Ca4LaO(BO3)3 (Cm) / revPBE+D3 / shear modulus of a randomly oriented polycrystal: 38.1 GPa / Young's modulus of a randomly oriented polycrystal: 101 GPa / aggregate Poisson's ratio: 0.323 / C11: 148 GPa / C12: 62.7 GPa / C13: 79.2 GPa
jadarite (NaLiHSiB3O8) / r2SCAN, at 300 K with vibrations / mean atomic volume: 10.1 A^3/atom [observed: volume = 9.90 Å³/atom (298 K, diffraction)]